First-principles data

According to PBEsol, tetragonal BVO4 (I-4) (+1.6% [110] uniaxial strain, lateral dimensions fixed) has a static dielectric constant of 7.3.
According to PBE+U, orthorhombic GdAgSiO4 (Pnma) has a calculated gap between filled and empty bands at the mesh's k-points, which can be wider than the band gap (0 if under 0.1 eV) of 1.89 eV.
According to PBE, trigonal TaW2Mo2C5 (P3m1) has a lattice constant a of 2.941 Å, a lattice constant c of 14.25 Å, a density of 12.46 g/cm³, a mean distance to the nearest neighbour of 2.201 Å, a shortest distance from Mo to its first shell of neighbours of 2.178 Å and a longest distance from Mo to its first shell of neighbours of 2.216 Å.
At the PET-OMat-S+D3(BJ) (machine-learned potential) level, Sr2CeSnO6 (P4/mmm) (at 9 GPa) shows a volume of 14.4 Å³/atom.
According to PBEsol, rhombohedral BaAl2HfO6 (R32) has a formation energy of -2.93 eV/atom.
At the PBE level, hexagonal ordered FeSe0.5Te0.5 (P-6m2) shows a density of states within about 0.2 eV of the Fermi level of 1.027 states/eV per atom, a mean Fermi velocity of 2.857 10⁵ m/s, a spin polarisation near the Fermi level of -48.87 % and a largest spin moment on one atom of 2.362 μB.
At the PBE level, quartz-type germanium(IV) oxide (biaxially strained by +1.5% in the (11-20) plane) shows a volume of 14.6 Å³/atom. In the lab, unstrained GeO2 (P3121) shows a volume of 13.54 Å³/atom (298 K, diffraction).
At the PBEsol level, BePr3PTe4 (P-43m) shows a magnetic moment of 0.67 μB/atom.
At the PBE0@PBE level, an ultrathin sheet of Bi2Te2S (isotropic in-plane strain of +2%) shows a calculated smallest direct gap of 2.219 eV.
At the PBE level, monoclinic ZrSnS2Se2 (C2) ([010] axis strained uniaxially by -1.5%) shows a lattice constant a of 8.723 Å, a lattice constant b of 10.38 Å, a lattice constant c of 6.133 Å, a density of 3.598 g/cm³, a mean distance to the nearest neighbour of 2.467 Å and a shortest distance from Se to its first shell of neighbours of 2.553 Å.
According to PBEsol, tetragonal Fe2Pt3Ni3 (P-4m2) (biaxially strained by -3% in the (001) plane) has a lattice constant a of 3.566 Å, a lattice constant c of 7.694 Å, a density of 14.81 g/cm³, a mean distance to the nearest neighbour of 2.522 Å, a shortest distance from Pt to its first shell of neighbours of 2.522 Å and a longest distance from Pt to its first shell of neighbours of 2.689 Å.
At the PBE+D3(BJ) level, AgAlCl2Br2 (Cm) shows a density of 4.115 g/cm³, a mean distance to the nearest neighbour of 2.458 Å, a lattice constant a of 12.11 Å, a lattice constant b of 3.631 Å, a lattice constant c of 6.910 Å and a β of the conventional cell of 103.8 °.